When Be (P63/mmc) is measured, the Debye temperature is 1440 K (compiled low-temperature limit). When Be (phase not stated) is measured, the transverse speed of sound is 8880 m/s (isotropic, derived from tabulated elastic moduli). fcc Be was studied in PBEsol, where its polycrystalline transverse sound velocity equals 7.665 km s⁻¹ and its Debye temperature from elastic constants equals 1263 K.